PaHfCo2 (P21/m) by r2SCAN -> V/N 17 A^3/atom
bismuth tungstate (Bi2WO6) (#12) by HSE06 -> V/N 14 A^3/atom; vs experimental value: volume 14.40 Å³/atom (diffraction)
kesterite AgCuZnSnSe4 by r2SCAN -> V/N 25 A^3/atom
YRe2SiC (#63) by r2SCAN -> V/N 16 A^3/atom
Sr3Ta2O7 (#139) by r2SCAN -> V/N 14 A^3/atom
orthorhombic perovskite lanthanum gallate by r²SCAN+rVV10 -> V/N 12 A^3/atom; vs experimental value: volume 11.74 Å³/atom (diffraction)
TiWB (#63) by r2SCAN -> V/N 12 A^3/atom
BaCu (#194) by vdW-DF3-opt2 -> V/N 34 A^3/atom
Nb2V3Si4 (#14) by r2SCAN -> V/N 14 A^3/atom
Sc4Mg3Fe (#123) by r2SCAN -> V/N 22 A^3/atom
AgSn2Te3 (#71) by r2SCAN -> V/N 29 A^3/atom
ordered ErTe0.5Se0.5 (#166) by r²SCAN+rVV10 -> V/N 25 A^3/atom
cubic K2LiAlF6 by r²SCAN+rVV10 -> V/N 12 A^3/atom; vs experimental value: volume 12.06 Å³/atom (diffraction)
Na13Cd2 (P-1) by r²SCAN+rVV10 -> V/N 33 A^3/atom
Hf3GeO8 (#121) by HSE06 -> V/N 11 A^3/atom
Nb2B (I4/mcm) by r2SCAN -> V/N 14 A^3/atom